Calculated properties

Ni3Sn-type InNi$_{3}$, +1.5% biaxial strain parallel to (11-20)
functional: N12
electronic density of states near the Fermi level (within about 0.2 eV): 1.290 states/eV per atom
electron spin polarization in an energy window around E$_{F}$: -23.68 %
maximum atom-resolved spin moment: 0.113 Bohr magnetons
strain energy: 3.831 meV/atom
average in-plane stress (σ$_{xx}$ + σ$_{yy}$)/2 (tensile > 0): 3.503 GPa

Cs2OsZnC6N6 in Fm-3m
functional: PBEsol
median energy of optical transitions: 8.128 eV
directionally averaged hole effective mass (harmonic mean): 1.615 m_0

tetragonal ScAg$_{2}$BO$_{4}$ in No. 82, shear strain of +3.6% between the [100] and [001] directions
functional: r2SCAN
remark: without LO-TO splitting
highest Γ-point phonon frequency: 859 1/cm

LaWN2 in P4/mmm
functional: HSE06
electronic density of states near the Fermi level (within about 0.2 eV): 0.286 states/eV per atom
mean Fermi speed: 7.962 10⁵ m/s

tetragonal W$_{4}$Ta in No. 139
functional: PBEsol
average volume per atom: 16.0 Å³ per atom

SrO2 in Cmcm
functional: PBEsol
lattice parameter along the a axis: 5.158 Å
b-axis length: 8.150 Å
lattice parameter c: 4.859 Å
theoretical density: 3.889 g/cm³
average nearest-neighbor distance: 1.817 Å
measured: SrO2 (I4/mmm): density = 4.78 g/cm³

monoclinic TiMo$_{2}$HfN$_{2}$ in No. 6, lattice parameters set to HfZr$_{2}$TiN$_{2}$ values
functional: r2SCAN
average nearest-neighbor distance: 2.182 Å
average nearest-neighbor distance at the 3-coordinate Mo site: 2.216 Å

tetragonal Al$_{2}$GaZr in No. 139
functional: SCAN
average volume per atom: 17.3 Å³ per atom

cubic RhHfLiGe in No. 216
functional: PET-MAD-S 1.6 (machine-learned potential)
bulk modulus B: 139 GPa

MgCd2S2Te in P3m1, at 3 GPa
functional: PBEsol
average volume per atom: 25.6 Å³ per atom

trigonal Nb$_{2}$Ta$_{4}$C$_{3}$ in No. 157
functional: SevenNet-l3i5 (machine-learned potential)
formation energy: -0.60 eV per atom

tetragonal AlZnSc$_{2}$ in No. 123, (110) biaxial strain, ε$_{∥}$ = +3%, ε$_{⊥}$ = 0
functional: r2SCAN+D3(BJ)
electronic density of states near the Fermi level (within about 0.2 eV): 0.596 states/eV per atom
mean Fermi speed: 3.833 10⁵ m/s
strain energy: 21.32 meV/atom
average in-plane stress (σ$_{xx}$ + σ$_{yy}$)/2 (tensile > 0): 5.670 GPa

monoclinic TeSe$_{3}$O$_{8}$ in No. 6
functional: rVV10
formation energy: -0.84 eV per atom

trigonal Lu$_{2}$O$_{2}$S (lutetium oxysulfide) in No. 164, lattice parameters set to Sc$_{2}$O$_{2}$S values
functional: WC
theoretical electronic band gap: 2.99 eV
measured: unstrained Lu2O2S (P-3m1): band gap = 4.48 eV (powder, diffuse reflectance)

tetragonal NbLaBa$_{2}$O$_{6}$ in No. 87, +0.8% uniaxial strain parallel to [100]
functional: PET-OMAD-S (machine-learned potential)
average volume per atom: 16.1 Å³ per atom
measured: unstrained NbLaBa2O6 (C2/m): volume = 16.10 Å³/atom (diffraction)

PdTe5 in P2/m, +5.4% shear strain between [100] and [010]
functional: PBEsol
theoretical electronic band gap: 0.00 eV

trigonal Cd$_{2}$OTe in No. 156, under 1 GPa
functional: LDA
electronic density of states near the Fermi level (within about 0.2 eV): 0.264 states/eV per atom
mean Fermi speed: 3.817 10⁵ m/s

monoclinic Be$_{4}$TeS$_{3}$ in No. 6
functional: OFR2
remark: doubtful: it includes the strain energy of another functional's geometry
formation energy: -0.82 eV per atom

monoclinic AlPd$_{2}$ in No. 12
functional: optB88-vdW
electronic density of states near the Fermi level (within about 0.2 eV): 0.361 states/eV per atom

ScMoFe4 in F-43m
functional: r2SCAN+rVV10
remark: doubtful: it includes the strain energy of another functional's geometry
formation energy: 0.06 eV per atom

tetragonal Cu$_{2}$ScLuO$_{2}$S$_{2}$ in No. 99
functional: HSE06
theoretical minimum direct energy gap: 2.533 eV

WPt2 in Immm, +2% biaxial strain in the (001) plane
functional: r2SCAN
longest Pt bond length in the first coordination shell: 2.836 Å
out-of-plane strain ε$_{⊥}$ for the (001) orientation: -1.285 %

TaCo3Zn2 in P4/mmm
functional: HSE06
remark: doubtful: the cell isn't fully relaxed
electronic density of states near the Fermi level (within about 0.2 eV): 0.331 states/eV per atom
electron spin polarization in an energy window around E$_{F}$: 9.41 %
maximum atom-resolved spin moment: 1.901 Bohr magnetons

NbSiC2 in R3m
functional: r2SCAN
formation energy: 0.02 eV per atom